DFT results

HSE06 predicts that ScTa2Sn4 (space group No. 139) has a calculated VBM–CBM gap of 0.00 eV. HSE06 gives tetragonal silver gallium disulfide (ε_biax = +2.4% in the (100) plane) a calculated VBM–CBM gap of 2.21 eV. As measured, unstrained AgGaS2 (I-42d) has a band gap of 2.73 eV. PBEsol+D3(BJ) gives AlPS2Se2 (space group P1) a calculated VBM–CBM gap of 1.76 eV. WC gives Ge3Si2C (space group No. 156) a calculated VBM–CBM gap of 0.00 eV. HSE06 predicts that Bi2O2S (space group Pnnm) (at 3 GPa) (remark: doubtful: the cell's symmetry or starting geometry may have kept it from a lower structure) has a calculated VBM–CBM gap of 1.55 eV. HSE12s gives V2CrMn3 (space group No. 166) a calculated VBM–CBM gap of 0.00 eV. OFR2 gives Y3Ni2ZnAl3 (space group No. 189) a calculated VBM–CBM gap of 0.00 eV. HSEsol predicts that Sn2ZrS4Te2 (space group No. 164) has a calculated VBM–CBM gap of 0.00 eV.